First-principles data

According to PBEsol, Fe5Ga2Si (I4/mmm) (+1.5% biaxial strain in the (001) plane) has a mean atomic volume of 11 Å³/atom.
According to PBEsol, Ba3MgTa2S9 (P-3m1, trigonal) has a mean atomic volume of 23 Å³/atom.
According to r²SCAN, La3MnAlS7 (P63) (no spin) has a mean atomic volume of 22 Å³/atom.
At the PET-OMat-S (machine-learned potential) level, VFeCoAu (Pmmm, orthorhombic) shows a mean atomic volume of 13 Å³/atom.
At the r²SCAN level, TaPt2Se4STe (Cm, monoclinic) shows a mean atomic volume of 24 Å³/atom.
According to TPSS, PbSn2Mg2Te5 (I4mm, tetragonal) (under uniaxial strain of +3% in the [110] direction) has a mean atomic volume of 32 Å³/atom.
According to r2SCAN+SOC, SnPb2TeO4Br2 (Amm2, orthorhombic) (+2.4% isotropic strain within the (100) plane) has a mean atomic volume of 21 Å³/atom.
According to BEEF-vdW, NiPt5 (P4/mmm, tetragonal) (remark: doubtful) has a mean atomic volume of 15 Å³/atom.
According to r²SCAN, FeNi2Se4 (C2/m, monoclinic) (parallel (FM) spin order) (remark: doubtful: it relaxed to a cell whose proportions differ from the given one's by over 8%) has a mean atomic volume of 18 Å³/atom.
According to r²SCAN, ZrTiIr (Imma, orthorhombic) (-1% isotropic strain within the (001) plane) has a mean atomic volume of 17 Å³/atom.
According to PBEsol, Mn3CoPtNi7 (Pmm2, orthorhombic) has a mean atomic volume of 11 Å³/atom.
According to r²SCAN, trilead tetraoxide (Pb3O4) (Pbam, orthorhombic) (+0.5% isotropic strain within the (001) plane) has a mean atomic volume of 17 Å³/atom. In experiments on unstrained Pb3O4 (P42/mbc), the volume is 18.20 Å³/atom (293 K, diffraction).
At the vdW-DF-C09 level, arsenic monoselenide (AsSe) (F-43m, cubic) (external pressure of 4.5 GPa) shows a mean atomic volume of 28 Å³/atom. When AsSe (P21/c) at ambient pressure is measured, the volume is 26.61 Å³/atom (diffraction).
At the SevenNet-l3i5 (machine-learned potential) level, InGaSb2 (R-3m) shows a mean atomic volume of 27 Å³/atom.
According to PET-MAD-S 1.6 (machine-learned potential), sodium hexafluorotantalate (NaTaF6) (R-3m, rhombohedral) has a mean atomic volume of 16 Å³/atom.
At the SOGGA level, Sc2Ni2Zn (Immm, orthorhombic) (external pressure of 2 GPa) shows a mean atomic volume of 15 Å³/atom.
At the r²SCAN level, SnHg2Mg3Se6 (C2, monoclinic) shows a mean atomic volume of 23 Å³/atom.
According to PET-MAD-S 1.6 (machine-learned potential), niobium hemicarbide (Nb2C) (P-3m1, trigonal) has a mean atomic volume of 14 Å³/atom.
According to PBEsol, LiCuIn2Se2S2 (C2, monoclinic) has a mean atomic volume of 23 Å³/atom.
According to SG4, In3Ga2BN6 (P3m1, trigonal) has a mean atomic volume of 12 Å³/atom.
According to r²SCAN, ordered BaZn3.5Cd0.5 (P-4m2, tetragonal) (under uniaxial strain of +1% in the [110] direction) has a mean atomic volume of 23 Å³/atom.
According to HSE06, SrCdYTaO6 (F-43m, cubic) has a mean atomic volume of 14 Å³/atom.
At the GFN1-xTB (tight binding) level, Ga4BPAs4 (Imm2) (-1% biaxial strain in the (100) plane) shows a mean atomic volume of 21 Å³/atom.
At the HSE06 level, copper cadmium germanium sulfide (Cu2CdGeS4) (C2, monoclinic) shows a mean atomic volume of 20 Å³/atom. In experiments on Cu2CdGeS4 (Pmn21), the volume is 19.85 Å³/atom (diffraction).
According to HSE06, Hf6CuAuAl4 (I4/mmm, tetragonal) has a mean atomic volume of 19 Å³/atom.
At the r²SCAN level, Pt4NiCuGa2 (P4/mmm, tetragonal) shows a mean atomic volume of 14 Å³/atom.
At the SevenNet-l3i5 (machine-learned potential) level, TaGeSe2 (P6_3/mmc, hexagonal) shows a mean atomic volume of 22 Å³/atom.
At the LDA level, VMo3 (Fm-3m, cubic) (external pressure of 2.5 GPa) shows a mean atomic volume of 14 Å³/atom.
According to HSE06, gallium orthovanadate (GaVO4) (Cmmm, orthorhombic) has a mean atomic volume of 10 Å³/atom.
According to HSE06, ordered Si0.4Ge0.6 (R3m, rhombohedral) (external pressure of 6 GPa) has a mean atomic volume of 20 Å³/atom.
According to PBEsol, Ni3Se4 (Fd-3m) (+1% biaxial strain in the (001) plane) has a mean atomic volume of 17 Å³/atom. In experiments on unstrained Ni3Se4 (C2/m), the volume is 16.79 Å³/atom (diffraction).
According to PBEsol, LaLuSb2 (P4/mmm, tetragonal) has a mean atomic volume of 30 Å³/atom.